First-principles data

Calculations on a (100)-oriented PtNi₆ surface (C2/m, #12) (slab thickness = 10.0 Å) with MACE-MPA-0 (machine-learned potential) yield a surface energy γ of 2.69 J/m².
Calculations on the (010) surface of In2Sn (C2/m) (5.0 Å film) with PBE (remark: doubtful: the k-mesh, or the interpolation on it, may be too coarse) yield a N(E) within ~0.2 eV of E_F of 0.593 states/eV per atom.
Calculations on a neutral Al-on-Ti antisite in TiV₃Al₂C₂ (P3m1, #156) (32-atom supercell, elemental reference states) with SevenNet-l3i5 (machine-learned potential) yield a defect formation enthalpy ΔH_f of 1.53 eV.
Calculations on a neutral Sn monovacancy (site 3 of 3) in ordered Sn₀.₃Si₀.₇ (Cm, #8) (tin-rich, 30 atoms/cell) with r2SCAN+rVV10 (remark: doubtful: it includes the strain energy of another functional's geometry) yield a defect formation enthalpy ΔH_f of 3.15 eV.
With SCAN, we obtain for Si₂CGe (R3m, #160) a N(E) within ~0.2 eV of E_F of 0.222 states/eV per atom and an average band velocity magnitude at E_F of 8.353 10⁵ m/s.
Calculations on Se substituting for S in a sheet of WS2 (1 in 24) with PBE yield a theoretical largest E_g near the Fermi energy of 1.803 eV and a theoretical E_gap (HOMO-LUMO) of 1.803 eV.
Calculations on Mg₂CdHgTe₄ (Cm, #8) with PBE yield an E_form of -0.59 eV atom⁻¹.
With LDA, we obtain for Janus SnSSe a mean atomic volume of 23.1 Å³/atom.
Calculations on a (010)-oriented ordered Mo₀.₇₅W₀.₂₅Si₂ surface (Immm, #71) (slab thickness = 7.9 Å) with rSCAN yield a N(E) within ~0.2 eV of E_F of 0.376 states/eV per atom.
With SevenNet-l3i5 (machine-learned potential), we obtain for a neutral Ni monovacancy in Ni₂B (I4/mcm, #140) (boron-rich, 24 atoms/cell) a defect formation enthalpy ΔH_f of 0.83 eV.
With PBE+D3, we obtain for a (11-20)-oriented CdInAlO₄ surface (R3m, #160) (slab thickness = 8.4 Å) a theoretical energy band gap of 1.09 eV.
With PBEsol, we obtain for a (11-20)-oriented SrAs₂O₆ surface (P-31m, #162) (slab thickness = 9.8 Å) an ionization energy of 7.32 eV.
With RPBE, we obtain for a (100)-oriented PtNiSi₂ surface (Pmn2₁, #31) (slab thickness = 7.0 Å) a N(E) within ~0.2 eV of E_F of 0.441 states/eV per atom.
With PBEsol, we obtain for a (11-20)-oriented FeNiSi₄ surface (R-3m, #166) (slab thickness = 7.6 Å) (remark: doubtful) a vacuum work function of 4.88 eV.
With PBEsol+D3(BJ)-ATM, we obtain for a (110)-oriented zinc-blende AlAs surface (F-43m, #216) (slab thickness = 4.1 Å) a surface energy γ of 0.89 J/m².
With LDA, we obtain for a substitutional Si impurity at the P site in CdSnPSb (R3m, #160) (on 1 of 7 sublattice sites) a theoretical E_gap (HOMO-LUMO) of 0.000 eV.
Calculations on a (11-20)-oriented W₂CO surface (P3m1, #156) (slab thickness = 5.9 Å) with PBEsol yield a mean nearest-neighbour distance of 1.962 Å, a slab thickness d between the centres of the outermost atoms of 4.752 Å and a shortest interatomic distance d_min of 1.885 Å.
Calculations on a (111)-oriented LaB₆ surface (Pm-3m, #221) (slab thickness = 11.9 Å) with PBEsol yield a surface energy γ of 1.80 J/m².
With LDA, we obtain for a substitutional Ga impurity at the Sn site in alpha-SnO (P4/nmm, #129) (on 1 of 16 sublattice sites) a N(E) within ~0.4 eV of E_F of 0.099 states/eV per atom.
In the lab, bulk SiO2 (P42/mnm) shows an optical gap of 8.75 eV (single crystal, 290 K, optical absorption threshold). Calculations on a (110)-oriented rutile-type SiO₂ surface (slab thickness = 15.0 Å) with HSE06@PBE yield a theoretical E_g^dir of 5.815 eV.
Calculations on Ga substituting for Sn in 1T-SnSe2 (P-3m1) (1 in 9) with PBEsol+D3(BJ) (remark: doubtful: the moment doesn't fit the electron count, so bands are partly filled on this k-mesh) yield a net spin magnetisation per cell of 0.653 μB and a largest atomic spin magnetic moment of 0.049 μB.
Calculations on ordered Al₀.₅Ga₀.₅As (Cm, #8) with GFN1-xTB (tight binding) yield a mean atomic volume of 22.8 Å³/atom.
Calculations on a neutral Hf vacancy (site 3 of 3) in Hf2TaNbC4 (C2/m) (32-atom cell) with r2SCAN+rVV10 yield a N(E) within ~0.4 eV of E_F of 0.209 states/eV per atom.
With AM05, we obtain for a neutral Hf monovacancy (site 2 of 2) in ordered Hf₀.₇₅Zr₀.₂₅O₂ (I-42m, #121) (24-atom supercell, elemental reference states) (remark: doubtful: it includes the strain energy of another functional's geometry) a defect formation enthalpy ΔH_f of 16.95 eV.